Simulation summary

ordered In0.5Ga0.5S in P-6m2, -2.4% [0001] uniaxial strain by HSE06@PBE => theoretical smallest direct gap 1.600 eV
ordered Sn0.5Ge0.5O2 in Cmmm by HSE06@PBE => theoretical smallest direct gap 2.368 eV
alpha-quartz-type aluminum phosphate by HSE06@PBE => theoretical smallest direct gap 7.829 eV
ordered Si0.5Ge0.5 in P63mc, (11-20) biaxial strain, ε = -3% by HSE (remark: doubtful: the step to a band edge, which was taken from another method's bands, may not hold here) => theoretical smallest direct gap 0.692 eV
HfSi2N4 in Cc, under 6 GPa pressure by HSE06@PBE => theoretical smallest direct gap 3.381 eV
Ge3SiO8 in P2, +1% biaxial strain in the (001) plane by PBE0@PBE => theoretical smallest direct gap 5.102 eV
LaSi2TaO8 in I-4m2, at 5 GPa by HSE03 => theoretical smallest direct gap 4.630 eV
rutile TiO2 in P42/mnm, +1% biaxial strain in the (001) plane, other dimensions held by HSE => theoretical smallest direct gap 3.298 eV; vs experimental value: unstrained TiO2 (rutile, P42/mnm): smallest direct gap = 3.2 eV
TiSSe in P3m1, lattice parameters set to HfSSe values by LDA (remark: doubtful: the gap is so narrow that the bands may be crossed or inverted) => theoretical smallest direct gap 0.185 eV
CsYCdSe3 in Cmcm, [010]–[001] shear strain: +1.2% by HSE06@PBE => theoretical smallest direct gap 3.067 eV; vs experimental value: CsYCdSe3 (Cmcm): optical gap = 2.54 eV (for light along the 11.1 Å axis, at an unstated temperature, by optical absorption, on a single crystal)
forsterite (Mg2SiO4) in Pnma, +1.5% uniaxial strain along [100], other dimensions held by HSE06@PBE => theoretical smallest direct gap 6.645 eV; vs experimental value: unstrained Mg2SiO4 (Pnma): optical gap = 8.4 eV (optical absorption and reflectivity)
Sr2ZrHfO6 in P4/mmm, under 16 GPa pressure by HSE06@PBE => theoretical smallest direct gap 5.722 eV
Sc2PCl2I, nanosheet by GGA-PBEsol => theoretical smallest direct gap 0.981 eV
ordered Hf0.25Ti0.75O2 in C2/m by GGA-PBEsol => theoretical smallest direct gap 1.937 eV
Zn2SnTe3 in P3m1 by rev-vdW-DF2 => theoretical smallest direct gap 1.005 eV
Zn3In2Si3N8 in Pm, -1.5% [100] uniaxial strain by GGA-PBEsol => theoretical smallest direct gap 0.684 eV
In2GeSiO7 in Cm, +2.4% biaxial strain in the (001) plane, other dimensions held by HSE06@PBE => theoretical smallest direct gap 3.806 eV
Sb2SeTe2 in R3m by HSE06@PBE => theoretical smallest direct gap 0.328 eV; vs experimental value: Sb2SeTe2 (alloy, R-3m): band gap = 0.38 eV (4.2 K, infrared transmission)
Al4As3Sb in Cm by HSE06@PBE => theoretical smallest direct gap 1.639 eV
Cd3Zn3S5Se in Cm, (001) biaxial strain, ε = -0.5% by GGA-PBEsol => theoretical smallest direct gap 1.229 eV
GaAl5As6 in Pmm2, +2% uniaxial strain along [010] by GGA-PBE => theoretical smallest direct gap 1.336 eV
ordered GaP0.5As0.5 in P-4m2, (100) biaxial strain, ε = +0.5% by HSE06@PBE => theoretical smallest direct gap 1.862 eV; vs experimental value: GaP0.5As0.5 (alloy, F-43m): smallest direct gap = 2.04 eV (polycrystal, 1e+17 carriers per cm³, 300 K, electroreflectance)
Al2InGaO6 in P-3m1 by HSE06@PBE => theoretical smallest direct gap 4.214 eV
Na3AsP2H18 in P-3m1, -1.5% biaxial strain in the (10-10) plane by HSE => theoretical smallest direct gap 1.563 eV